Task: estimate the LDA result for the (110) surface of PdSe2 (space group Pa-3) (6.6 Å film).
Answer: work function 5.27 eV
Measurements on PdSe2 (puckered pentagonal layered, Pbca) find a work function of 4.88 eV (film, 20 layers, Kelvin probe force microscopy).